With MACE-MPA-0 (machine-learned potential), we obtain for CuSbS₂O₈ [Pm] a lowest optical phonon at the zone centre (negative if imaginary) of 66.41 cm⁻¹. With GGA-PBE, we obtain for cubic TiS₂ (2 GPa) a lowest optical phonon at the zone centre (negative if imaginary) of 39.23 cm⁻¹. Calculations on ZrMoS5 [Pm] with PET-OMAD-S (machine-learned potential) yield a lowest optical phonon at the zone centre (negative if imaginary) of -94.38 cm⁻¹. With MACE-MPA-0 (machine-learned potential), we obtain for Cd5OSe4 [I4/mmm] a lowest optical phonon at the zone centre (negative if imaginary) of -147.4 cm⁻¹. Calculations on NaBiSSe [R3m] with PET-OMAD-S+D3(BJ) (machine-learned potential) yield a lowest optical phonon at the zone centre (negative if imaginary) of 91.09 cm⁻¹. Calculations on Nb5P6 [P63/mcm] with PET-OMat-S (machine-learned potential) yield a lowest optical phonon at the zone centre (negative if imaginary) of -55.79 cm⁻¹. Calculations on WTaSb2 [P-6m2] with MACE-MPA-0 (machine-learned potential) yield a lowest optical phonon at the zone centre (negative if imaginary) of 94.75 cm⁻¹. Calculations on Al₃Ag [Pm3̄m] with EAM (force field) yield a lowest optical phonon at the zone centre (negative if imaginary) of 133.4 cm⁻¹. With GGA-PBE, we obtain for Ga₃PNSb [P3m1] a lowest optical phonon at the zone centre (negative if imaginary) of 43.37 cm⁻¹. With SevenNet-0 (machine-learned potential), we obtain for CuAu₂Co [C2/m] a lowest optical phonon at the zone centre (negative if imaginary) of 60.01 cm⁻¹. Calculations on TiMoN [Pmn2₁] with PET-OMAD-S (machine-learned potential) yield a lowest optical phonon at the zone centre (negative if imaginary) of 157.5 cm⁻¹. When NbKO3 (Amm2) is measured, the electronic permittivity is 4.69, the refractive index is 2.33 (at 633 nm) and the size of the birefringence is 0.1478 (single crystal). Calculations on tetragonal perovskite NbKO₃ with GGA-PBE yield a lowest optical phonon at the zone centre (negative if imaginary) of -121.7 cm⁻¹, a mean electronic relative permittivity of 5.401, a long-wavelength refractive index (mean over directions) of 2.324 and a birefringence (extraordinary less ordinary index) of -0.325. Calculations on AlBN₂ [R3m] ((0001) biaxial strain, ε = -0.5%) with GGA-PBE yield a lowest optical phonon at the zone centre (negative if imaginary) of 304.5 cm⁻¹. With GGA-PBEsol, we obtain for stannite HgCu₂GeS₄ [I4̄2m] ((001) biaxial strain, ε = +0.75%) a lowest optical phonon at the zone centre (negative if imaginary) of 44.31 cm⁻¹. With PET-OMat-S (machine-learned potential), we obtain for HgAs₂O₆ [P3̄1m] a lowest optical phonon at the zone centre (negative if imaginary) of 95.11 cm⁻¹. As measured, GaS (P63/mmc) has an electronic permittivity of 7.2 (in the basal plane, at 295 K, by far-infrared transmission, on a single crystal). As measured, unstrained GaS (P63/mmc) has a refractive index of 2.715 (at 633 nm). With PBE+D3(BJ), we obtain for GaS [P63mc] (+1.12% shear strain between [1-100] and [11-20]) a lowest optical phonon at the zone centre (negative if imaginary) of 15.37 cm⁻¹, a mean electronic relative permittivity of 6.536 and a long-wavelength refractive index (mean over directions) of 2.557.